PBEsol predicts that the (110) surface plane of cubic Sc2RhZn in Fm-3m (6.9 Å thick layer) has an electronic DOS in a window of about ±0.2 eV centered on the Fermi energy of 0.825 states/eV per atom.

PBEsol predicts that the (010) surface plane of monoclinic Ga2Ge2O7 in P21/c (4.9 Å thick layer) has an electron affinity of 5.65 eV.

r²SCAN gives a neutral Ga vacancy (site 3 of 3) in Ga5AlN5As in P3 (36-atom cell) an average outward displacement of the defect's nearest neighbors of 0.326 Å and a largest displacement of a host atom of 0.399 Å.

r²SCAN predicts that monoclinic BaCuCrTeS2 in P21/m has a volume per atom of 23.6 Å³ per atom.

PBEsol gives monoclinic In2Ga5Sb7 in Cm a Hill-averaged shear modulus G_H of 26.57 GPa, an isotropic Young's modulus in the Voigt–Reuss–Hill (VRH) scheme of 67.38 GPa, a Poisson's ratio (Voigt–Reuss–Hill average) of 0.268 and a hardness (Vickers, empirical estimate) of 4.011 GPa.

HSE06+D3(BJ) predicts that the neutral point defect As_I in monoclinic TeAsI in P21/m (24-atom host supercell, chemical potentials taken from the elemental phases) (remark: doubtful: it includes the strain energy of another functional's geometry) has a formation energy E_f of 2.76 eV.

r²SCAN predicts that the point defect Mn_Mg in cubic Mg4Rh7As6 in Im-3m (site fraction 1/8) has an electronic DOS in a window of about ±0.4 eV centered on the Fermi energy of 0.339 states/eV per atom, a spin polarization near E_F of -0.97 %, a total spin magnetic moment of the cell of 4.344 μB and a largest atomic spin magnetic moment of 4.405 μB.

MACE-MPA-0 (machine-learned potential) predicts that the (100) surface plane of argutite (GeO2) (6.6 Å thick layer) has a surface energy σ of 0.90 J/m².

LDA gives orthorhombic Cu8GaSiGe in Imm2 (remark: doubtful: it includes the strain energy of another functional's geometry) a ΔE_f of 0.01 eV/atom.

HSEsol predicts that the point defect P_N (site 4 of 4) in trigonal TaNb2N3 in P-3m1 (site fraction 1/24) has an electronic DOS in a window of about ±0.4 eV centered on the Fermi energy of 0.154 states/eV per atom.

r²SCAN0 predicts that the point defect Ti_Sn in orthorhombic SrSnO3 in Imma (site fraction 1/8) has a computed largest gap near E_F of 5.502 eV and a computed ε(lowest unoccupied) − ε(highest occupied) of 5.502 eV. When undoped SrSnO3 (orthorhombic perovskite, Pnma) is measured, the band gap is 4.27 eV (indirect).

HSE06 gives the point defect Ge_Al (site 2 of 3) in rhombohedral Al2S3 in R-3 (site fraction 1/16) a lattice constant a of 6.011 Å, a unit cell dimension c of 17.05 Å, a mean dopant-site bond length (CN = 6) of 2.473 Å and a volumetric strain based on volume per atom of 1.083 %.

r²SCAN gives Cu2GeSe3 in Cm an electronic DOS in a window of about ±0.4 eV centered on the Fermi energy of 0.167 states/eV per atom.

PBEsol gives the (100) surface plane of monoclinic TiPd2Au4 in C2/m (4.5 Å thick layer) a surface energy σ of 1.60 J/m².

TM predicts that the point defect Al_Zn (site 2 of 2) in monoclinic CdZnO2 in P2 (site fraction 1/6) has a computed ε(lowest unoccupied) − ε(highest occupied) of 0.000 eV.

LDA gives trigonal Pb2SnS2Se in P-3m1 (remark: doubtful: it includes the strain energy of another functional's geometry) a ΔE_f of -0.51 eV/atom.

optB88-vdW gives tetragonal BaSr2In3 in P4/mmm a computed VBM–CBM gap of 0.00 eV.

SG4 gives V6Ga2C in I4/mmm (remark: doubtful: it includes the strain energy of another functional's geometry) a ΔE_f of -0.33 eV/atom.

PET-OMat-S (machine-learned potential) gives triclinic Ti4Ru2Ir in P-1 a volume per atom of 15.0 Å³ per atom.

r²SCAN+rVV10 predicts that monoclinic Mg5NiRh5P in C2/m (middle dopant pair) has an electronic DOS in a window of about ±0.4 eV centered on the Fermi energy of 0.293 states/eV per atom and a pair interaction energy E_int (negative values indicate attraction) of -0.014 eV.

r²SCAN predicts that orthorhombic Cd4S3Se in Pmmm has a volume per atom of 21.0 Å³ per atom.

LDA predicts that a sheet of HfVS2Se2 in Cm (1 layer) has a computed VBM–CBM gap of 0.00 eV.

HSEsol predicts that monoclinic Ca3Pt4Ga2 in C2/m (remark: doubtful) has an electronic DOS in a window of about ±0.2 eV centered on the Fermi energy of 0.372 states/eV per atom.

SOGGA predicts that the (110) surface plane of tetragonal Ti2TaNi in P4/mmm (4.2 Å thick layer) has an electronic DOS in a window of about ±0.2 eV centered on the Fermi energy of 1.645 states/eV per atom.

WC gives a (110) film of BAs (about 12 Å thick) an electron affinity of 5.02 eV.

HSE06 gives the (100) surface plane of orthorhombic Nb3B4 in Immm (7.8 Å thick layer) a workfunction of 3.97 eV. Experiment gives Nb3B4 (Immm) a work function of 3.89 eV (298 K).

HSE06 gives the neutral point defect V_As (site 2 of 4) in tetragonal In6GaAs7 in I-4m2 (28-atom host supercell) a computed largest gap near E_F of 0.292 eV and a computed ε(lowest unoccupied) − ε(highest occupied) of 0.000 eV.

DD-r²SCANH predicts that the point defect Zr_Zn in cubic ZnO2 in Pa-3 (site fraction 1/16) (remark: doubtful: the result may owe much to the strain of another method's geometry) has a computed largest gap near E_F of 2.014 eV and a computed ε(lowest unoccupied) − ε(highest occupied) of 1.483 eV. In the lab, ZnO2 (Pa-3) shows a band gap of 4.5 eV (nanostructure, optical measurement).

HSE06 predicts that the (100) surface plane of tetragonal NpAu2Si2 in I4/mmm (4.2 Å thick layer) (remark: doubtful) has a workfunction of 4.27 eV.

optB88-vdW predicts that orthorhombic HfZrSe10 in Amm2 has a ΔH_mix relative to ZrSe5 (Cmcm) and HfSe5 (Cmcm) of 0.087 meV/atom.

r²SCAN gives the (10-10) surface plane of trigonal Ba2NiF6 in P-3m1 (9.9 Å thick layer) an ionization potential of 4.19 eV.

PET-OMat-S (machine-learned potential) predicts that hexagonal HfPtGe in P-62m (remark: doubtful: the cell is unstable against strain in DFT) has a c44 of 75.45 GPa, a Poisson's ratio (Voigt–Reuss–Hill average) of 0.400, a longitudinal wave velocity of the polycrystalline aggregate of 3.844 km/s, an aggregate shear-wave velocity V_S of 1.571 km/s and a Debye temperature Θ_D from the average sound velocity of 205.0 K.